compound & space group & case & functional & remark & computed electronic band gap [eV] & measured \\
\hline
HfSi3C2Ge2 & Cmm2, orthorhombic & - & PBE & - & 0.0 & - \\
ordered Cd0.5Zn0.5O & P-4m2, tetragonal & [110]–[001] shear strain: +4.5% & HSE06 & - & 1.5 & - \\
MgGeO3 & P4mm, tetragonal & - & HSE06@PBE & - & 3.1 & MgGeO3 (Pbca): optical gap = 5.68 eV (polycrystal, 295 K, diffuse reflectance) \\
VSe2 & - & 2D form & HSEsol & - & 1.0 & - \\
Hf2BiKO6 & Amm2, orthorhombic & under 5 GPa pressure & HSEsol & - & 5.0 & - \\
Zn2CdMgO4 & P3m1, trigonal & P3m1-ordered, unlike-pair fraction 20% & HSE06@PBE & - & 2.1 & - \\
LiKH2S2 & P-4m2, tetragonal & under 12 GPa pressure & GW (G0W0 from LDA) & - & 3.5 & - \\
Hf2N & P4_2/mnm, tetragonal & biaxially strained by +2.25% in the (001) plane & PBEsol & - & 0.0 & - \\
TaPb2ScO6 & Amm2, orthorhombic & biaxially strained by +1.2% in the (010) plane & HSE06 & - & 3.9 & - \\
PdPtSi2 & Pmc2_1, orthorhombic & - & PBEsol+SOC & - & 0.0 & - \\
Hf2PbBaO6 & Cm, monoclinic & - & PBEsol & doubtful: it relaxed to a cell whose proportions differ from the given one's by over 8% & 3.6 & - \\
ScPb2TaS6 & Fm-3m & - & PBE & doubtful: the gap is so narrow that the bands may be crossed or inverted & 0.1 & - \\
ZrTa2C3 & C2/m & - & r2SCAN+SOC & - & 0.0 & - \\
vacancy-ordered double perovskite SnRb2Br6 & Fm-3m, cubic & keeping the Rb2SnCl6 lattice & PBEsol & - & 0.8 & - \\
In3PSb2 & I4/mmm, tetragonal & +1.6% [100] uniaxial strain & PBEsol & - & 0.0 & - \\
ordered CdS0.5Te0.5 & P3m1, trigonal & +0.5% [11-20] uniaxial strain & HSE06 & - & 0.8 & - \\
MoSeTe & P-3m1, trigonal & - & GLLB-SC & - & 0.8 & - \\
Ni3Pt3Pd2 & Pmmm, orthorhombic & keeping the Fe2Pt3Ni3 lattice & PBE & - & 0.0 & - \\
ordered Ge0.125Si0.875 & Amm2, orthorhombic & under 1.5 GPa pressure & HSE06@PBE & - & 1.0 & - \\
Ni3CoSi8 & C2/m, monoclinic & -0.5% [010] uniaxial strain & PBE & - & 0.0 & - \\
AlGaInP3 & P3m1, trigonal & biaxially strained by -2% in the (0001) plane & PBE & - & 1.1 & - \\
MoTiSi4 & Amm2, orthorhombic & biaxially strained by +1.2% in the (100) plane & PBEsol & - & 0.0 & - \\
Re3TiS4Te4 & R3m, rhombohedral & - & r2SCAN & - & 0.0 & - \\
TiO2 & P3221 & - & PBE0 & - & 5.6 & TiO2 (anatase, I41/amd): band gap = 3.2 eV (bulk value) \\
ordered W0.5Mo0.5O3 & P4/mmm, tetragonal & under 15 GPa pressure & LAK & - & 0.4 & - \\
NbBiBa2O6 & Pmm2, orthorhombic & - & LDA & - & 1.4 & NbBiBa2O6 (double perovskite, R-3): band gap = 2.8 eV (film, 300 K, UV-vis-NIR absorption) \\
SnHf2GeO8 & Immm, orthorhombic & under 2.5 GPa pressure & HSE06@PBE & - & 3.9 & - \\
NbSe2 & - & 2D form, biaxial strain ε_∥ = +1.5% & r2SCAN & - & 0.0 & - \\
WSSe & P-6m2, hexagonal & - & GFN1-xTB (tight binding) & - & 1.0 & WSSe (P3m1): optical gap = 1.89 eV (film, 1 layer, 4 K, reflectance contrast and photoluminescence) \\
Pd4HfCaP4 & C2/m, monoclinic & under uniaxial strain of +2% in the [010] direction, other dimensions fixed & PBE & - & 0.0 & - \\
Os2P2NCl & Pc & - & HSE06@PBE & - & 0.9 & - \\
PtNiCo4Ru2 & P2/m, monoclinic & biaxially strained by -3% in the (010) plane & PBE & - & 0.0 & - \\